Q: What does DFT (PBEsol) give for orthorhombic RuNbO₄ in Cmmm ((001) in-plane biaxial strain of +2%)?
A: The volume per atom is 11.2 Å³ per atom.

Q: What does DFT (PBEsol) give for orthorhombic barium zinc fluoride (BaZnF₄) in Cmc2₁?
A: The volume per atom is 14.7 Å³ per atom.
As measured, it has a volume of 14.85 Å³/atom (295 K, diffraction).

Task: estimate the CHGNet 0.3.0 (machine-learned potential) result for tetragonal tungsten trioxide (WO₃) in P-42₁m.
Answer: volume per atom 14.5 Å³ per atom
As measured, WO3 (P21/c) has a volume of 13.22 Å³/atom (diffraction).

Q: What does DFT (PBE) give for hexagonal K₅NaTe₃ in P-62m?
A: The volume per atom is 45.1 Å³ per atom.